[DFT (r2SCAN)] InGa6 in P4/nbm: unscreened plasma energy of the conduction electrons = 6.11 eV, minimum unscreened ħω_p over polarizations = 5.90 eV, first (lowest) plasmon energy = 13.26 eV, negative of the ratio of the real to the imaginary part of the permittivity at 633 nm = 1.4, percentage of solar radiation absorbed by an opaque slab = 15 %, T_vis of a 10 nm film = 8 %
[DFT (r2SCAN)] trigonal rubidium gadolinium bis(molybdate) in No. 164: valence-band hole effective mass within the ab plane = 5.5 m_e, hole eff. mass (c direction) = 6.8 m_e
[DFT (r2SCAN)] Ca3Rh2Zn in R-3c: density of states at the Fermi level = 0.39 per eV per atom
[DFT (r2SCAN)] triclinic Mg3In2Ga2 in No. 2: elastic modulus c11 = 80.1 GPa, elastic modulus c12 = 28.2 GPa, elastic modulus c13 = 31.6 GPa, elastic modulus c22 = 61.0 GPa, elastic modulus c23 = 42.5 GPa, elastic modulus c33 = 84.1 GPa
[DFT (r2SCAN)] triclinic Ti3VW in No. 2: enthalpy of formation = 0.03 eV/atom
[r²SCAN+rVV10] triclinic C12H22Co5O14 in No. 2: H–O nearest-neighbor distance = 0.96 angstrom, H–C nearest-neighbor distance = 1.09 angstrom, C–O nearest-neighbor distance = 1.25 angstrom, Co–O nearest-neighbor distance = 2.02 angstrom
[r²SCAN+rVV10] orthorhombic C9H5NO3 in No. 60: average Bader charge of C = 0.48 e, average Bader charge of H = 0.15 e, average Bader charge of O = -1.23 e, average Bader charge of N = -1.41 e
[r²SCAN+rVV10] orthorhombic Ba2ScInSe5 in No. 36: mean Bader basin volume V_Bader of Ba = 26.7 Å^3, mean Bader basin volume V_Bader of Sc = 11.4 Å^3, mean Bader basin volume V_Bader of In = 19.8 Å^3, mean Bader basin volume V_Bader of Se = 34.7 Å^3
[DFT (r2SCAN)] orthorhombic Ti3NbB4 in No. 38: R at λ = 450 nm = 44 %, R at λ = 550 nm = 46 %, R at λ = 633 nm = 50 %, R at λ = 650 nm = 51 %
[DFT (r2SCAN)] tetragonal Rh2ZnB2 in No. 139: ρλ along the worst axis = 50.8 ×10⁻¹⁶ Ω m²
[r²SCAN+rVV10] monoclinic RbCd3Cl7 in No. 12: mean Bader basin volume V_Bader of Rb = 26.9 Å^3, mean Bader basin volume V_Bader of Cd = 16.6 Å^3, mean Bader basin volume V_Bader of Cl = 28.1 Å^3
[r²SCAN+rVV10] monoclinic Ba7B4Se13 in No. 15: volume = 28.7 Å³ per atom; vs measured: volume = 28.81 Å³/atom (diffraction)
[DFT (r2SCAN)] orthorhombic Mg5MnAg6 in No. 71: net magnetization = 0.00 μB per atom
[DFT (r2SCAN)] tetragonal yttrium diselenide in No. 129: interband imaginary permittivity ε″ at 0.5 eV = 2.0, interband imaginary permittivity ε″ at 0.75 eV = 0.66, interband imaginary permittivity ε″ at 1 eV = 0.43, interband imaginary permittivity ε″ at 1.25 eV = 0.59, interband imaginary permittivity ε″ at 1.5 eV = 0.80, interband imaginary permittivity ε″ at 2 eV = 1.5
[GW (G0W0@r²SCAN)] orthorhombic iron diarsenide in No. 58: calculated band gap = 0.49 eV; vs measured: band gap = 0.2 eV (marcasite/loellingite type, 300 to 550 K, thermal gap, from slope Eg/2kT, resistivity vs temperature)
[DFT (r2SCAN)] orthorhombic Y2RuPtAl4 in No. 38: hyperbolic bandwidth = 0.00 eV, average interband dielectric loss factor ε″ over the 800–2500 nm band = 33
[hybrid DFT (HSE06)] SrBeTh2N4 in Cmcm: calculated smallest direct band-gap energy E_g,dir = 2.42 eV, calculated band gap with SOC = 1.63 eV, calculated minimum direct band gap with spin-orbit coupling = 2.18 eV
[r²SCAN+U+rVV10] monoclinic RbCrH2F6 in No. 15: calculated smallest direct band-gap energy E_g,dir = 3.61 eV
[DFT (r2SCAN)] LuTa3O9 in Pnma: electron band mass = 1.40 m_e
[r²SCAN+U] triclinic TiNbO4 in No. 2: largest sphere-integrated spin magnetisation = 0.66 μ_B
[DFT (r2SCAN)] hexagonal CaLa2Ni6 in No. 191: enthalpy of formation = -0.19 eV/atom
[r²SCAN+rVV10] orthorhombic NiSeCl in No. 59: per-atom electron population of the occupied Ni(3d) states = 8.5, band center ε_3d − E_F of occupied Ni states = -2.64 eV, per-atom electron population of the occupied Se(4p) states = 4.3, band center ε_4p − E_F of occupied Se states = -3.83 eV, per-atom electron population of the occupied Cl(3p) states = 5.4, band center ε_3p − E_F of occupied Cl states = -3.88 eV
[DFT (r2SCAN)] ZrTiCSe in P63mc: Ti–C nearest-neighbor distance = 2.21 angstrom, Zr–C nearest-neighbor distance = 2.31 angstrom, Ti–Se nearest-neighbor distance = 2.65 angstrom
[DFT (r2SCAN)] orthorhombic YMg5Ir2 in No. 71, recoil-free γ-ray resonance absorption by iridium-193: δ_IS (Ir, rel. to Ir metal) = 1.66 mm/s
[r²SCAN+rVV10] CuSO3 in C2/m: effective hole mass along a direction 4° from the a axis = 1.4 m_e, b-axis hole mass m_h,b = 3.4 m_e, effective mass of holes at 4° to the ab-plane normal = 28 m_e
[DFT (r2SCAN)] AlTi4N3 in P63/mmc (remark: metallic, and in good metals electrons carry most of the heat): electronic thermal conductivity κ_e at 300 K estimated using the Wiedemann-Franz law = 16 W m⁻¹ K⁻¹, bulk/shear modulus ratio = 1.30, longitudinal sound velocity v_L = 9.47 km s⁻¹, transverse elastic wave velocity v_t = 5.83 km s⁻¹, average acoustic velocity = 6.44 km s⁻¹, T_D = 855 K, κ_ph,min = 2.3 W m⁻¹ K⁻¹; vs measured: longitudinal speed of sound = 8685 m/s (413 MAX phase), transverse speed of sound = 5201 m/s (413 MAX phase), Debye temperature = 506 °C (calorimetric, adiabatic calorimetry)
[DFT (r2SCAN)] tetragonal Nb4MoMn in No. 123: unscreened plasma energy of the conduction electrons = 6.27 eV, minimum unscreened ħω_p over polarizations = 4.67 eV, first (lowest) plasmon energy = 11.31 eV, negative of the ratio of the real to the imaginary part of the permittivity at 633 nm = 0.07, percentage of solar radiation absorbed by an opaque slab = 34 %, T_vis of a 10 nm film = 13 %
[DFT (r2SCAN)] cubic CaLu2O4 in No. 227: calculated smallest direct band-gap energy E_g,dir = 4.25 eV
[DFT (r2SCAN)] orthorhombic Tb3Ir2Ge3 in No. 63: interband imaginary permittivity ε″ at 3 eV = 13, interband imaginary permittivity ε″ at 5 eV = 9.2
[DFT (r2SCAN)] monoclinic Pd8P2S in No. 12: average Bader charge of Pd = 0.03 e, average Bader charge of P = 0.10 e, average Bader charge of S = -0.46 e
[r²SCAN+rVV10] tetragonal Ba2Hg in No. 139: interband imaginary permittivity ε″ at 0.5 eV = 27, interband imaginary permittivity ε″ at 0.75 eV = 27, interband imaginary permittivity ε″ at 1 eV = 22, interband imaginary permittivity ε″ at 1.25 eV = 18, interband imaginary permittivity ε″ at 1.5 eV = 18, interband imaginary permittivity ε″ at 2 eV = 8.7
[DFT (r2SCAN)] monoclinic Ti3AlN in No. 12: electric field gradient (EFG) V_zz at aluminum nuclei = -1.87 ×10²¹ V/m², Al quadrupolar asymmetry parameter η_Q = 0.68, abs(C_Q) for Al = 6.64 MHz, highest Al NQR frequency = 1.85 MHz, electric field gradient (EFG) V_zz at nitrogen nuclei = 0.30 ×10²¹ V/m², N quadrupolar asymmetry parameter η_Q = 0.97